Computed values

We ran PBE on Ni and found that its elastic tensor component C12 is 158.7 GPa, its elastic tensor component C44 is 129.9 GPa and its largest local spin magnetic moment μ_spin is 0.627 Bohr magnetons. As measured, it has a C12 of 147.3 GPa (fcc), a C44 of 124 GPa (fcc, single crystal) and an ordered moment of 0.62 μB (for Ni, neutron scattering).